Calculations on InGaSb2 (space group R-3m) with PW91+SOC yield a density of states within about 0.2 eV of the Fermi level of 0.561 states/eV per atom and a mean Fermi velocity of 8.486 10⁵ m/s. Experiment gives ScAlO3 (Pnma) a volume of 9.30 Å³/atom (293 K, diffraction). With r2SCAN meta-GGA, we obtain for ScAlO3 (space group C2/c) a volume of 9.4 Å³ per atom. With rev-vdW-DF2, we obtain for In₂B₄N₅P (space group P3m1, No. 156) a volume of 11.3 Å³ per atom. Calculations on HfRu₂NiSi₄ (space group Pm, No. 6) with r2SCAN meta-GGA yield a density of states within about 0.2 eV of the Fermi level of 0.297 states/eV per atom. Calculations on In3Al3PAs5 (space group P3m1) with PET-OMat-S (machine-learned potential) yield an energy of formation of -0.34 eV per atom. With DFT (PBEsol), we obtain for AgAuCuSn (space group P3m1, No. 156) (-3% biaxial strain in the (0001) plane) a calculated band gap of 0.00 eV. With SevenNet-0 (machine-learned potential), we obtain for In3PSb2 (space group I4/mmm) (remark: without LO-TO splitting) a top optical phonon of 234 cm⁻¹. With DFT-LDA, we obtain for TaNbP2 (space group C2) (-0.5% biaxial strain in the (010) plane) an energy relative to the unstrained cell of 0.993 meV/atom and a mean in-plane stress, positive in tension of -2.111 GPa. With r2SCAN meta-GGA, we obtain for W2CGe (space group R-3m) a volume of 13.5 Å³ per atom. Calculations on Cs₂PtC₂ (space group P-3m1, No. 164) (+4.5% uniaxial strain along [0001], other dimensions held) with SCAN yield a calculated smallest direct gap of 1.783 eV. Calculations on SnSb2Se2Te2 (space group R-3m) with DFT-LDA yield a volume of 27.4 Å³ per atom. With r2SCAN meta-GGA, we obtain for Pb3ZrTi2O9 (space group Pmm2) (+2% biaxial strain in the (001) plane, other dimensions held) an energy relative to the unstrained cell of 9.773 meV/atom and a mean in-plane stress, positive in tension of 5.878 GPa. With AM05, we obtain for Ge₂CO₆ (space group C222, No. 21) (at 2.5 GPa) (remark: doubtful) a hole mass (harmonic mean over directions) of 2.886 m_e. With DFT-LDA, we obtain for Na₂Bi₂Se₃S (space group Imm2, No. 44) a hole mass (harmonic mean over directions) of 0.117 m_e. With r2SCAN meta-GGA, we obtain for Ti₂NbCo₉ (space group Cmmm, No. 65) (+1.2% uniaxial strain along [100]) a longest distance from Nb to its first shell of neighbours of 2.549 Å and a mean transverse strain of -0.313 %. With HSE06 hybrid DFT, we obtain for Pb₃Se₂Te (space group C2/c, No. 15) (remark: doubtful: it includes the strain energy of another functional's geometry) an energy relative to the C2/m order of 3.318 meV/atom. Calculations on SnReS₄ (space group P2/m, No. 10) with rev-vdW-DF2 yield a density of states within about 0.2 eV of the Fermi level of 0.622 states/eV per atom. Calculations on LiAlC2O6 (space group R-3) with MACE-MPA-0 (machine-learned potential) yield a shear modulus (Hill average) of 45.02 GPa, a Young's modulus (Hill average) of 111.9 GPa, an elastic constant C11 of 226.6 GPa, an elastic constant C12 of 38.26 GPa, an elastic constant C13 of 10.94 GPa and an elastic constant C33 of 119.5 GPa. Calculations on TiTaNbC₃ (space group I4mm, No. 107) (+1% uniaxial strain along [110]) with r²SCAN+rVV10 yield a density of states within about 0.2 eV of the Fermi level of 0.317 states/eV per atom. Calculations on In₂Al₂S₅O (space group C2, No. 5) (+1% uniaxial strain along [100]) with PET-OMAD-S+D3(BJ) (machine-learned potential) yield an energy relative to the unstrained cell of 0.502 meV/atom and a uniaxial stress, positive in tension of 0.934 GPa. Calculations on Se₃O₄ (space group Pmmm, No. 47) with PBE+D3(BJ) yield a volume of 17.7 Å³ per atom. With r2SCAN meta-GGA, we obtain for TiGe (space group F-43m, No. 216) a volume of 24.6 Å³ per atom. With DFT (PBEsol), we obtain for In₂Ga₃AsN₄ (space group P1, No. 1) (+1.6% uniaxial strain along [001]) a volume of 14.8 Å³ per atom. Calculations on EuAu₄Pb₆ (space group I-42m, No. 121) with PBE+U yield a net moment of 0.65 μB per atom.